Simulation summary

We ran r2SCAN+SOC on a Ge substitutional on Sn (site 2 of 3) in Sn$_2$Si$_3$ in I$\bar{4}$m2 (1/12 substitution) and found that its ΔE$_{sub}$ is -0.2 eV.
When a Lu substitutional on Hf (site 2 of 2) in Sr$_3$CaHf$_4$O$_{12}$ in Pm (1/8 substitution) is calculated with vdW-DF-cx (remark: doubtful: the moment doesn't fit the electron count, so bands are partly filled on this k-mesh), the net spin magnetic moment per cell is 0.890 μB and the maximum spin magnetic moment on a single atom is 0.110 μB.
When the (010) surface of Ba2Se3 in P-1 (14.7 Å film) is calculated with PET-OMat-S+D3(BJ) (machine-learned potential), the surface energy σ is 0.6 J/m².
We ran SevenNet-l3i5 (machine-learned potential) on rubidium aluminate (RbAlO$_2$) in I$\bar{4}$2d and found that its mean atomic volume is 16 Å3/atom. Measurements on RbAlO2 (Fd-3m) find a volume of 15.47 Å³/atom (diffraction).
We ran PBEsol on a neutral Ca-site vacancy in CaNi$_4$Sb$_2$ in P4$_2$/mnm (28-atom simulation cell, with respect to the elemental phases) and found that its ΔE$_f$ is 2.1 eV.
We ran r2SCAN on In$_5$AlP$_4$Sb$_2$ in Cm and found that its mean atomic volume is 28 Å3/atom.
We ran r2SCAN+rVV10 on a Zr substitutional on Al in chalcopyrite silver aluminum selenide in I$\bar{4}$2d (1/10 substitution) and found that its ΔE$_{sub}$ is 0.3 eV.
When a Rh substitutional on Si in zircon (ZrSiO$_4$) (12.5% Rh-doped) is calculated with r2SCAN, the net spin magnetic moment per cell is 1 μB and the maximum spin magnetic moment on a single atom is 0.510 μB.